FeI₃ in P6₃/mcm by r²SCAN+rVV10 => enthalpy of formation -0.25 eV/atom
Cs2MnI6 in Fm-3m by r²SCAN+U => enthalpy of formation -1.04 eV/atom
KTcO₂F in I4₁/amd by r²SCAN+rVV10 => enthalpy of formation -1.96 eV/atom
L12 LuAl3 in Pm-3m by r2SCAN => enthalpy of formation -0.45 eV/atom
ZrCu4Cd in F-43m by PBE => enthalpy of formation -0.16 eV/atom
CsCl-type TiFe by PBE => enthalpy of formation -0.43 eV/atom [experiment: formation enthalpy = -45 kJ/mol (298 K, solution calorimetry in liquid Al)]
Ba2Mn2BiSb3 in Imm2 by r²SCAN+rVV10 => enthalpy of formation -0.80 eV/atom
ReOCl₃ in P2/m by r2SCAN => enthalpy of formation -0.96 eV/atom
Mn2TlSbSe in I4mm by r2SCAN => enthalpy of formation -0.46 eV/atom
CsSb₃O₄Cl₂ in P1 by r²SCANh => enthalpy of formation -1.50 eV/atom
Pt₂CrO₆ in Pmn2₁ by r²SCAN+U => enthalpy of formation -1.14 eV/atom
KLa2VS5 in I4/mcm by PBE => enthalpy of formation -1.66 eV/atom
LiIn2AlCl6 in P-3m1 by r²SCAN+rVV10 => enthalpy of formation -1.57 eV/atom
NiFeO(AsO₄) in P1̄ by HSE06 => enthalpy of formation -1.51 eV/atom
ordered Ba₀.₅Ca₀.₅Cu₄ in P6/mmm by r2SCAN => enthalpy of formation 0.00 eV/atom
Cu₂CrOsO₆ in R3 by r2SCAN => enthalpy of formation -1.20 eV/atom